| Compound | Space group | Case | Functional | V/N [Å^3/atom] | measured |
|---|---|---|---|---|---|
| WO3 | Pm-3m | +1.5% biaxial strain in the (001) plane | PBE | 14.4 | unstrained WO3 (P21/c): volume 13.22 Å³/atom (diffraction) |
| orthorhombic Fe4Ni | Fmmm | biaxially strained by +1% in the (001) plane | PBEsol | 11.0 | - |
| rock-salt silver chloride | - | - | LDA | 19.5 | volume 21.33 Å³/atom (diffraction) |
| GeSi7C8 | P3m1 | +1% uniaxial strain along [0001] | PET-OMAD-S+D3(BJ) (machine-learned potential) | 10.4 | - |